DFT results

Formula, Space group, Case, Method, Remark, Theoretical band gap [eV], experimental value
TiZrPbSrO6, I-4, -, DFT-PBEsol, -, 2.43, -
CoCl2, -, sheet, HSEsol, -, 3.67, -
ZnCdSSe, P3m1, "+1% biaxial strain in the (0001) plane, other dimensions held", HSE06@PBE, -, 1.95, "Cd0.5Zn0.5S0.5Se0.5 (wurtzite, P63mc): band gap = 2.45 eV (film, 300 K, optical transmission)"
In6As5N, P31m, +2.4% biaxial strain in the (0001) plane, DFT-HSE06, -, 0.00, -
chalcopyrite silver aluminum selenide, I-42d, +3% biaxial strain in the (110) plane, HSE06@PBE, -, 2.00, "unstrained AgAlSe2 (chalcopyrite, I-42d): band gap = 2.55 eV"
TiS3, P21/m, -, GW (G0W0@PBE), "doubtful: the step to a band edge, which was taken from another method's bands, may not hold here", 0.89, band gap = 1.3 eV
wurtzite cadmium selenide, -, -, WC, -, 0.47, band gap = 1.74 eV (300 K)
HgIn2S4, I-4, at 2 GPa, DFT-PBEsol, -, 1.01, "HgIn2S4 (spinel, Fd-3m) at ambient pressure: band gap = 2.0 eV (300 K, direct, optical)"